Simulation summary

According to BEEF-vdW, lacunar spinel GaS₈V₄ (F4̄3m, cubic) has a formation energy of -0.93 eV/atom.
According to optB86b-vdW, c-boron arsenide has an incompressibility of 134 GPa. In experiments on it, the bulk modulus is 148 GPa (zinc blende).